Simulation summary

tetragonal La₅CS₄ (I4/m, #87)
functional: GGA-PBEsol
volume per atom: 23.8 Å3/atom

monoclinic Ge₄N₄SO (Cm, #8)
functional: SevenNet-0 (machine-learned potential)
volume per atom: 15.0 Å3/atom

rhombohedral zirconium titanium tin silicide (ZrTi₆SnSi₃) (R3m, #160)
functional: OFR2
volume per atom: 16.5 Å3/atom

hexagonal palladium hafnium germanide (Pd₆HfGe₄) (P6̄m2, #187)
functional: HSE06
volume per atom: 15.8 Å3/atom

monoclinic intermetallic CePd₂Al₂In₆ (C2/m, #12)
functional: PET-OMat-S (machine-learned potential)
volume per atom: 22.4 Å3/atom

cubic ordered Ba₀.₇₅Ca₀.₂₅O (Pm3̄m, #221)
functional: r²SCAN
volume per atom: 19.8 Å3/atom

monoclinic Sr₂FeNbO₆ (strontium iron niobate) (P2₁/c, #14)
functional: r²SCAN+rVV10
remark: not the ground state
volume per atom: 12.4 Å3/atom

cubic LiCl (lithium chloride) (F4̄3m, #216)
functional: r²SCAN
volume per atom: 20.4 Å3/atom
lab value: LiCl (Fm-3m): volume 17.00 Å³/atom (diffraction)

orthorhombic K₂PtI₂Br₂ (Cmmm, #65)
functional: MACE-MPA-0+D3(BJ) (machine-learned potential)
volume per atom: 36.3 Å3/atom

monoclinic intermetallic V₃Mo₈ (C2/m, #12)
functional: GGA-PBEsol
volume per atom: 14.6 Å3/atom

orthorhombic intermetallic HfIr₂Ga (Fmmm, #69)
functional: SOGGA
volume per atom: 15.2 Å3/atom

cubic BaCaRuAlO₆ (F4̄3m, #216)
functional: MACE-MPA-0 (machine-learned potential)
remark: not the ground state
volume per atom: 12.0 Å3/atom

Hf2IrSi2 (P4/mbm)
functional: r²SCAN
volume per atom: 16.1 Å3/atom

tetragonal intermetallic CaTaIr (P4/nmm, #129)
functional: PET-MAD-S 1.6 (machine-learned potential)
volume per atom: 23.6 Å3/atom

MgTaCu4 (F-43m)
functional: PET-OMAD-S (machine-learned potential)
volume per atom: 13.4 Å3/atom

hexagonal Cs₃AuO (cesium auride oxide) (P6₃/mmc, #194)
functional: MACE-MPA-0 (machine-learned potential)
volume per atom: 39.3 Å3/atom
lab value: volume 37.49 Å³/atom (diffraction)

orthorhombic ordered SnS₀.₅SeTe₀.₅ (Imm2, #44)
functional: GGA-PBEsol
volume per atom: 27.0 Å3/atom

orthorhombic intermetallic Ti₆TaCo₅ (Immm, #71)
functional: r²SCAN
remark: doubtful
volume per atom: 13.9 Å3/atom

orthorhombic ordered W₃Se₀.₅S₁.₅ (Amm2, #38)
functional: rVV10
volume per atom: 17.6 Å3/atom

tetragonal barium magnesium copper arsenide (BaMgCuAs₂) (I4̄m2, #119)
functional: GGA-PBEsol
volume per atom: 22.2 Å3/atom

tetragonal intermetallic MoPtNi₂ (I4̄m2, #119)
functional: SevenNet-0 (machine-learned potential)
remark: doubtful: it relaxed to a cell whose proportions differ from the given one's by over 8%
volume per atom: 13.1 Å3/atom

W4Pt4AgAu3 (I4mm)
functional: r²SCAN
volume per atom: 16.2 Å3/atom

orthorhombic intermetallic Hf₆Co₄Cu₅Au (Amm2, #38)
functional: GGA-PBEsol
volume per atom: 15.2 Å3/atom

CsLiMgS2 (I-4m2)
functional: PET-OMAD-S (machine-learned potential)
volume per atom: 23.9 Å3/atom

monoclinic Ga₂S₂Te (Cc, #9)
functional: r²SCAN
volume per atom: 26.1 Å3/atom

BaTiF6 (R-3m)
functional: GGA-PBEsol
volume per atom: 14.1 Å3/atom

cubic barium tungsten oxide (BaWO₃) (Pm3̄m, #221)
functional: r²SCAN-L
volume per atom: 13.4 Å3/atom

tetragonal intermetallic YbGa₂Al₂ (I4/mmm, #139)
functional: r²SCAN
volume per atom: 19.0 Å3/atom

monoclinic calcium lead tin telluride (CaPb₂SnTe₄) (P2/m, #10)
functional: r²SCAN
volume per atom: 33.9 Å3/atom

tetragonal nickel tantalum oxide (NiTaO₄) (I4₁md, #109)
functional: r²SCAN
volume per atom: 10.6 Å3/atom

monoclinic ordered FeCoSi₀.₇₅Ge₀.₂₅ (Pm, #6)
functional: HSE06
volume per atom: 11.8 Å3/atom

Ti3Te (Pm-3n)
functional: HSE06
volume per atom: 17.2 Å3/atom